InMnCuSe3 [Cm, monoclinic] / HSE / theoretical lowest direct bandgap 1.29 eV
CuNb5B2(001) slab [I4/mcm, tetragonal] / r²SCAN / electron work function 4.4 eV
Al8TiC7 [R-3m, rhombohedral], start: HSE06 / GW (G₀W₀@HSE06) / theoretical bandgap energy 0.5 eV
Hf7MnSr8N16 [C2/m, monoclinic] / r2SCANh / theoretical bandgap energy 1.2 eV
LiBa4Ta3O12 [Im-3m] / r²SCAN / enthalpy of formation -3.2 eV/atom
Ga2Ca2GeO7 [Cmm2, orthorhombic] / r²SCAN / crystal density 4.12 g cm⁻³ / E_hull (compound itself excluded from the hull) 42 meV atom⁻¹ / cohesive energy 5.24 eV/atom
Al2Zn5S8 [I-4m2, tetragonal], element: S / r²SCAN / avg. screening shift (S 2p3/2) 0.91 eV
ZnHg3Te4(001) slab [I-42m, tetragonal] / HSE06, as a correction to r2SCAN+rVV10 / ionization energy I from DFT-HSE06 5.10 eV / HSE06 electron affinity of the most stable surface 4.51 eV
Pd5HgSb [P4/mmm] / r2SCAN+rVV10 / magnetic moment per atom 0.0 μB/atom
Pt2Ge5(100) slab [C2/c, monoclinic] / LDA / electron work function 4.7 eV
V2Y2O7 [I-4m2, tetragonal] / GGA-PBEsol / crystal density 5.24 g cm⁻³ / E_hull (compound itself excluded from the hull) 40 meV atom⁻¹ / DOS(EF) 0.27 per eV per atom
La2ZnSb4 [P-4m2] / r2SCAN+rVV10 / shear modulus G 33 GPa / Young's modulus (Y) 84 GPa
Mo2TiIn18O36 [P1, triclinic] / r²SCAN (remark: the magnetic order is undecided) / max. atomic moment 0.64 μB / magnetic polarization J 0.03 T / min(E_non-FM) − EFM 0.0 meV per magnetic atom
BeZn3Se4 [I-42m, tetragonal] / DD-r2SCANH with spin-orbit coupling / theoretical bandgap energy 3.3 eV
LiAgMgI4 [I-4] / TASK / theoretical difference between the minimum direct gap and the fundamental gap with the TASK functional 0.00 eV
La2MgTiO6 [P21/c] / r2SCANh / theoretical bandgap energy 4.6 eV
Al4Ni2Li3 [P-3m1, trigonal] / r²SCAN / crystal density 3.54 g cm⁻³ / E_hull (compound itself excluded from the hull) 15 meV atom⁻¹ / cohesive energy 3.57 eV/atom / DOS(EF) 0.29 per eV per atom
Ta2BS [P63/mmc, hexagonal] / GGA-PBEsol / bulk modulus 213 GPa
GaNb5C2 [Immm, orthorhombic] / r²SCAN / shear modulus G 81 GPa / Young's modulus (Y) 217 GPa
Tl2ZnTe2 [Ibam] / r2SCAN+rVV10 / crystal density 7.36 g cm⁻³ / E_hull (compound itself excluded from the hull) 50 meV atom⁻¹ / cohesive energy 2.65 eV/atom
hafnium monosilicide [Cmcm, orthorhombic] / r²SCAN / V/N 17 Å^3/atom [experiment: HfSi (Pnma): volume = 16.97 Å³/atom (diffraction)]
orthorhombic bismuth tungstate(110) slab [Pca21, orthorhombic] / DD-RSH-CAM, as a correction to r2SCAN+rVV10 / E_vac − E_VBM (DD-RSH-CAM) 7.27 eV / EA (DD-RSH-CAM) 3.50 eV
samarium oxide(20-1) slab [C2/m, monoclinic] / r²SCAN (remark: 4f levels left out) / electron affinity (semilocal DFT) 1.95 eV / E_vac − E_VBM (semilocal DFT) 6.23 eV
Ga3Pt2 [P-3m1, trigonal] / r²SCAN / magnetic moment per atom 0.0 μB/atom
Sn2In2CuAgS8 [C2221, orthorhombic] / the study of doping limits (r2SCAN+rVV10, against HSE06's band edges) / lowest Fermi level attainable by p-type doping, referenced to the VBM 0.69 eV / n-type pinning energy below the CBM 0.17 eV
ZrTi2Ge [Cmcm] / r2SCAN+rVV10 / shear modulus G 74 GPa / Young's modulus (Y) 186 GPa
Cu2CdSnTe4 [I-42m] / HSE / theoretical lowest direct bandgap 0.69 eV / theoretical band-gap energy (incl. SOC) 0.45 eV
PbFCl-type praseodymium oxychloride / DD-RSH-CAM (remark: 4f levels left out) / theoretical energy by which the lowest direct gap exceeds the band gap with the DD-RSH-CAM functional 0.00 eV
AlMg2AgS4 [I-42m, tetragonal] / r2SCAN+rVV10 / V/N 22 Å^3/atom
β-hafnium nitride bromide [R-3m, rhombohedral] / r2SCAN+rVV10 / theoretical lowest direct bandgap 2.74 eV
Nb2N3 [Pnma, orthorhombic] / r²SCAN / elongation of the Wulff polyhedron 1.01 / equilibrium crystal shape (ECS) sphericity Ψ 0.92
HgZn15Al16O16N16 [Cm] / r2SCANh / magnetic moment per atom 0.0 μB/atom